DFT (PBEsol) run on Al3Hf2Ir3Mg3Ti (#44), +0.75% (001) biaxial strain finished: calculated lowest direct band-gap energy E_dir = 1.283 eV
DSH run on AuInTe2 (#1), +0.8% (001) biaxial strain finished: calculated lowest direct band-gap energy E_dir = 1.639 eV
RS-DDH run on 2H-S2Sn (#164), under +0.75% shear between [1-100] and [0001] finished: calculated lowest direct band-gap energy E_dir = 2.773 eV; vs observed: unstrained S2Sn (P-3m1): smallest direct gap = 2.88 eV (optical measurement)
r2SCAN meta-GGA run on Mg2PbS2Se (#36) finished: calculated lowest direct band-gap energy E_dir = 2.483 eV
DFT-LDA run on FrLi3S2 (#164), -1% (10-10) biaxial strain finished: calculated lowest direct band-gap energy E_dir = 2.537 eV
N12-SX run on Mg2O3Zn (#156), P = 3 GPa finished: calculated lowest direct band-gap energy E_dir = 3.965 eV
GW (G₀W₀@HSE06) run on In3AlO6 (P-6m2), +1.6% uniaxial strain along [11-20] finished: calculated lowest direct band-gap energy E_dir = 3.725 eV
HSE06 hybrid DFT run on Ag2SSe3Y2 (#8), P = 4 GPa finished: calculated lowest direct band-gap energy E_dir = 2.359 eV
HSE06 hybrid DFT run on SiSn (P-6m2), +1% biaxial strain in the (0001) plane finished: calculated lowest direct band-gap energy E_dir = 0.569 eV
HSE06 hybrid DFT run on Cd2HgSTe2 (#44) finished: calculated lowest direct band-gap energy E_dir = 0.887 eV
HSE06 hybrid DFT run on Al3AsGaSb3 (#38), P = 4 GPa finished: calculated lowest direct band-gap energy E_dir = 0.664 eV
HSE06 hybrid DFT run on BaAgBiS3 (P21/m) finished: calculated lowest direct band-gap energy E_dir = 1.927 eV
HSE06 hybrid DFT run on Ca2FP (#59), (001) plane strained biaxially by +3%, remaining dimensions unchanged finished: calculated lowest direct band-gap energy E_dir = 2.036 eV, total energy per atom referenced to zero strain = 16.05 meV per atom, half-trace of the in-plane stress tensor (compression negative) = 3.743 GPa
DFT-LDA run on zircon-type O4VY, under +4.5% shear between [001] and [100] finished: calculated lowest direct band-gap energy E_dir = 2.934 eV; vs observed: unstrained O4VY (zircon, I41/amd): band gap = 3.8 eV (single crystal, optical absorption and reflectance)
evGW@r2SCAN run on H4MgRb2 (#139) finished: calculated lowest direct band-gap energy E_dir = 6.797 eV
GW (G₀W₀@r2SCAN) run on GaInP2 (#8) finished: calculated lowest direct band-gap energy E_dir = 1.874 eV; vs observed: Ga0.5In0.5P (alloy, F-43m): band gap = 1.9 eV (298 K, direct, random alloy (disordered Ga/In))
r2SCAN meta-GGA run on ClCsF (#139) finished: calculated lowest direct band-gap energy E_dir = 3.572 eV
DFT (PBEsol) run on Cs2S3Si (#12), -1.5% axial strain in the [010] direction finished: calculated lowest direct band-gap energy E_dir = 2.939 eV
HISS run on Ga2S3SeZn (#8) finished: calculated lowest direct band-gap energy E_dir = 3.172 eV
r2SCAN meta-GGA run on Ga3Al2AsSb4 (Imm2) finished: calculated lowest direct band-gap energy E_dir = 0.667 eV
HISS run on LiLa2AuO2Te2 (P-4m2), +1.5% biaxial strain in the (001) plane, other dimensions held finished: calculated lowest direct band-gap energy E_dir = 2.463 eV, total energy per atom referenced to zero strain = 5.205 meV per atom, half-trace of the in-plane stress tensor (compression negative) = 2.484 GPa
DFT (PBEsol) run on CdN2Si (#122), -2.4% (001) biaxial strain finished: calculated lowest direct band-gap energy E_dir = 2.414 eV
DD-RSH-CAM run on O7S5Sc8 (#5) finished: calculated lowest direct band-gap energy E_dir = 3.440 eV
PBE0 run on CdAs2 (I4122), -2% biaxial strain in the (001) plane finished: calculated lowest direct band-gap energy E_dir = 2.020 eV